delafossite CuN2Ta was studied in r²SCAN, where its unit-cell parameter a equals 3.143 Å, its cell length c equals 17.43 Å, its mass density equals 9.104 g cm⁻³ and its avg. NN distance rNN equals 1.912 Å. In the lab, it shows a = 3.136, c = 17.438 Å (293 K, diffraction).
triclinic LiMnO2 (P-1, #2) (-3% (001) biaxial strain) was studied in PBE, where its unit-cell parameter a equals 2.715 Å, its b lattice parameter equals 3.011 Å, its cell length c equals 5.133 Å, its mass density equals 4.313 g cm⁻³, its avg. NN distance rNN equals 1.942 Å and its shortest center-to-vertex distance in the Li coordination polyhedron equals 2.060 Å. Experimentally, unstrained LiMnO2 (orthorhombic, Pmmn) has a density of 4.2 g/cm³.
monoclinic Fe2NiPdPt2 (Cm, #8) (uniaxially strained by +1.2% along [100]) was studied in LDA, where its unit-cell parameter a equals 8.259 Å, its b lattice parameter equals 3.740 Å, its cell length c equals 5.220 Å, its mass density equals 14.36 g cm⁻³, its avg. NN distance rNN equals 2.590 Å and its shortest center-to-vertex distance in the Pt coordination polyhedron equals 2.585 Å.
Within PBEsol, α-GeTe (+2% (0001) biaxial strain) is found to have a unit-cell parameter a of 4.239 Å, a cell length c of 10.24 Å, a mass density of 6.261 g cm⁻³, an avg. NN distance rNN of 2.861 Å, a shortest center-to-vertex distance in the Te coordination polyhedron of 2.861 Å and a largest Te–ligand distance in the first coordination shell of 3.117 Å. Experiment gives unstrained GeTe (R3m) a = 4.163 Å (powder X-ray diffraction) and a density of 6.2 g/cm³.